DFT results

[AM05] Ti2CrZn in #123: volume per atom = 14.2 Å3/atom
[HSE] Nb2V3Mo2 in #166 (remark: doubtful: this method may have relaxed the cell to another structure than the given one): volume per atom = 15.0 Å3/atom
[r²SCAN] Sr2La2CuAgO8 in #38: volume per atom = 13.9 Å3/atom
[PET-OMat-S (machine-learned potential)] Rb2KAg3Sb2 in R-3m, +1% biaxial strain in the (10-10) plane: volume per atom = 35.0 Å3/atom
[GGA-PBEsol] inverse spinel magnesium orthotitanate in #74: volume per atom = 10.7 Å3/atom
[rev-vdW-DF2] 1T-HfTe2 in P-3m1: volume per atom = 29.8 Å3/atom
[HSE06+D3] C2ClNO in #2, at 1.5 GPa: volume per atom = 16.1 Å3/atom
[r²SCAN] Cr2ZnC in #166: volume per atom = 10.9 Å3/atom
[GGA-PBEsol] ZrNi2In5 in #139, +0.5% biaxial strain in the (001) plane: volume per atom = 18.4 Å3/atom
[LAK] Ag2NiAl4 in #166: volume per atom = 16.4 Å3/atom
[SOGGA] PdPt2AgO6 in #65: volume per atom = 11.4 Å3/atom
[GGA-PBEsol] Co2P in I4/mmm: volume per atom = 11.0 Å3/atom [experiment: Co2P (Pnma): volume = 10.92 Å³/atom (diffraction)]
[GGA-PBEsol] NbCo2Fe in P4/mmm (remark: not the ground state): volume per atom = 12.3 Å3/atom
[HSE] Al2WO6 in P-31m: volume per atom = 9.3 Å3/atom
[GGA-PBEsol] Ba2NiAg3Si2 in #156, at 6 GPa: volume per atom = 21.2 Å3/atom
[GGA-PBEsol] Hf2MoWO10 in #6, -0.5% biaxial strain in the (001) plane: volume per atom = 12.6 Å3/atom
[PBE+U] V2RhSbO6 in #1: volume per atom = 11.8 Å3/atom
[r²SCAN+rVV10] Mo2ZrS4Te2 in #164: volume per atom = 21.8 Å3/atom
[r²SCAN+rVV10] Sn2GeS6 in R-3, at 1 GPa: volume per atom = 21.2 Å3/atom
[r²SCAN] 21R-SiC in R3m, at 4 GPa: volume per atom = 10.1 Å3/atom [experiment: SiC (P3m1) at ambient pressure: volume = 10.33 Å³/atom (diffraction)]
[HISS] HfMo5 in Cmmm: volume per atom = 16.1 Å3/atom
[HSE] MnAl2PbO6 in #146 (remark: not the ground state): volume per atom = 10.3 Å3/atom
[HSE] RbLiZrF6 in #149: volume per atom = 17.6 Å3/atom
[r²SCAN+rVV10] Hf2MoSe3Te3 in #156: volume per atom = 26.1 Å3/atom
[MS0] SnCd3STe3 in #156, -0.8% biaxial strain in the (11-20) plane: volume per atom = 33.4 Å3/atom
[GGA-PBEsol] HgSnBi2 in #225, at 3 GPa: volume per atom = 26.4 Å3/atom
[N12] NbRhAu in #107: volume per atom = 16.2 Å3/atom
[r²SCAN] Nb2MoAl12 in #8: volume per atom = 16.5 Å3/atom
[PET-OMat-S+D3(BJ) (machine-learned potential)] Rb2PdH6 in #225: volume per atom = 16.6 Å3/atom
[PET-OMAD-S (machine-learned potential)] Na2Li2MgZnTe4 in #8, +2.4% uniaxial strain along [010]: volume per atom = 26.8 Å3/atom
[rev-vdW-DF2] BaP2O4H4 in #68: volume per atom = 13.3 Å3/atom [experiment: volume = 13.64 Å³/atom (296 K, diffraction)]
[r²SCAN] A15 V3Sn: volume per atom = 15.0 Å3/atom [experiment: volume = 14.99 Å³/atom (diffraction)]